DFT results

BiSI (space group Pmmn) / an optimally tuned hybrid with spin-orbit coupling / calculated band gap: 1.6 eV; vs observed: BiSI (Pnma): band gap 1.59 eV
NbCu3Se2S2 (space group Cmm2) / HSE06 / calculated band gap: 2.3 eV
Zr3GeO8 (space group I-42m) / DD-r2SCANH with spin-orbit coupling / calculated band gap: 6.5 eV
H5As3O10 (space group P-1) / HSE06+D3 / calculated band gap: 5.7 eV
Zn2MgBN3 (space group P63mc) / HSE06 / calculated band gap: 1.9 eV
Ba2NI (space group R-3m) / G0W0 with spin-orbit coupling / calculated band gap: 2.1 eV
scheelite-type MoCaO4 (space group I41/a) / HSE06 / calculated band gap: 4.9 eV; vs observed: band gap 3.79 eV (tetragonal scheelite, powder, UV-vis diffuse reflectance)
HfZrO4 (space group P-4m2) / GGA-PBEsol / calculated band gap: 4.2 eV
As2Te3 (space group P63mc) / rev-vdW-DF2 / calculated band gap: 0.1 eV; vs observed: As2Te3 (amorphous): optical gap 0.83 eV (298 K, from (αħω)^1/2 extrapolation)
Al2ZnAs4 (space group P21) / HSE06 / calculated band gap: 1.8 eV
SnBaF5 (space group I4/mmm) / HSE06 / calculated band gap: 5.4 eV
RuMgSb (space group F-43m) / r²SCAN / calculated band gap: 0.0 eV
SnMoNb2H2 (space group P42/mmc) / r²SCAN / calculated band gap: 0.0 eV
GaIBr4Cl4 (space group C2) / HSE06 / calculated band gap: 2.3 eV
PbAu2Th (space group Fm-3m) / r²SCAN / calculated band gap: 0.0 eV
PtPdLi2 (space group R-3m) / optB86b-vdW / calculated band gap: 0.0 eV
TaI2ClF6 (space group P21212) / rev-vdW-DF2 / calculated band gap: 1.1 eV
SnLiBr3 (space group R3c) / DD-r2SCANH with spin-orbit coupling / calculated band gap: 4.4 eV
Sr4Sb2O (space group I4mm) / r2SCANh / calculated band gap: 1.8 eV
Cr2Li2O7 (space group C2/m) / HSE06 / calculated band gap: 3.8 eV
Ti2CN (space group P4/mmm) / r²SCAN / calculated band gap: 0.0 eV
PdCs2I2Br4 (space group Imm2) / r2SCAN+rVV10 / calculated band gap: 0.1 eV
GaInPdTe4 (space group I-4) / r2SCAN+rVV10 / calculated band gap: 1.1 eV
NbAgCs2Te4 (space group Fddd) / HSE06 / calculated band gap: 1.9 eV